DFT results

At the DFT-PBEsol level, SnCuMn2 (space group Ama2) shows a volume of 13.7 Å³/atom.
According to DFT-PBEsol, rocksalt CaS has a volume of 22.4 Å³/atom. As measured, it has a volume of 23.03 Å³/atom (diffraction).
At the PET-OMat-S (machine-learned potential) level, InAl3P2AsSb (space group Pmm2) shows a volume of 25.0 Å³/atom.
At the DFT-PBEsol level, Nb4AsP3 (space group C2) shows a volume of 15.9 Å³/atom.
At the DFT-PBE level, Nb2TaCN2 (space group Pm) shows a volume of 11.8 Å³/atom.
According to PET-OMat-S (machine-learned potential), Fe8CrMnB4Si2 (space group I4/m) has a volume of 9.8 Å³/atom.
According to DFT-PBE, CdZnHg4Te6 (space group C2) has a volume of 32.5 Å³/atom.
According to MACE-MPA-0 (machine-learned potential), orthorhombic Cu2GeSe3 has a volume of 22.2 Å³/atom. As measured, Cu2GeSe3 (Cc) has a volume of 21.48 Å³/atom (293 K, diffraction).
According to MACE-MPA-0 (machine-learned potential), SnGeSi2O8 (space group P1) has a volume of 17.7 Å³/atom.
According to rev-vdW-DF2, WMo3S12 (space group P4) has a volume of 23.8 Å³/atom.
According to PET-OMAD-S (machine-learned potential), Zn3CaO4 (space group Amm2) has a volume of 13.5 Å³/atom.
At the DFT-PBEsol level, B2SbAs (space group P-4m2) shows a volume of 16.0 Å³/atom.
According to DFT-PBE, In2AsP (space group Cm) has a volume of 27.8 Å³/atom.
According to DFT-PBEsol, MoW2 (space group P-3m1) has a volume of 15.6 Å³/atom.
According to PET-OMat-S (machine-learned potential), M'-TaYO4 has a volume of 12.6 Å³/atom. Measurements on TaYO4 (P2/c) find a volume of 12.25 Å³/atom (diffraction).
At the DFT-PBE level, NbTaLi2O6 (space group R3) shows a volume of 10.8 Å³/atom.
According to MACE-MPA-0 (machine-learned potential), CoCu3 (space group P4/mmm) has a volume of 11.7 Å³/atom.
At the DFT-PBEsol level, half-Heusler NiTiSi shows a volume of 14.0 Å³/atom. Measurements on NiTiSi (Pnma) find a volume of 13.19 Å³/atom (diffraction).
At the DFT-PBE level, Na4SiGeO6 (space group Cm) shows a volume of 13.9 Å³/atom.
At the MACE-MPA-0 (machine-learned potential) level, Hf5CN4 (space group I4/m) shows a volume of 11.8 Å³/atom.
At the DFT-PBE level, NbMoS4 (space group Pmn21) shows a volume of 18.7 Å³/atom.
At the DFT-PBEsol level, AlSc2N3 (space group C2/c) shows a volume of 10.3 Å³/atom.
According to WC, Ga4SbP3 (space group P-43m) has a volume of 22.4 Å³/atom.
At the DFT-r2SCAN level, NiAs-type NiSb shows a volume of 17.1 Å³/atom. Experiment gives NiSb (P63/mmc) a volume of 17.22 Å³/atom (diffraction).
At the DFT-PBEsol level, VSbO5 (space group Pm) shows a volume of 12.7 Å³/atom.
According to revPBE, GaInN2 (space group Pmn2_1) has a volume of 14.2 Å³/atom.
According to DFT-r2SCAN, gamma-Si3N4 (space group Fd-3m) has a volume of 8.3 Å³/atom. In the lab, Si3N4 (P63/m) shows a volume of 10.39 Å³/atom (200 K, diffraction).
At the PET-OMat-S (machine-learned potential) level, GaInSb2 (space group P3m1) shows a volume of 33.4 Å³/atom.
At the DFT-PBE level, LuGa3 (space group Pm-3m) shows a volume of 18.8 Å³/atom. When LuGa3 (Pm-3m) is measured, the volume is 18.11 Å³/atom (diffraction).
According to DFT-PBEsol, In2AlGaO6 (space group Pm) has a volume of 11.4 Å³/atom.
At the DFT-PBE level, fcc Co shows a volume of 10.9 Å³/atom. Experimentally, Co (Fm-3m) has a volume of 11.13 Å³/atom (diffraction).
According to PET-MAD-S 1.6+D3(BJ) (machine-learned potential), Ga5InN6 (space group P31m) has a volume of 11.9 Å³/atom.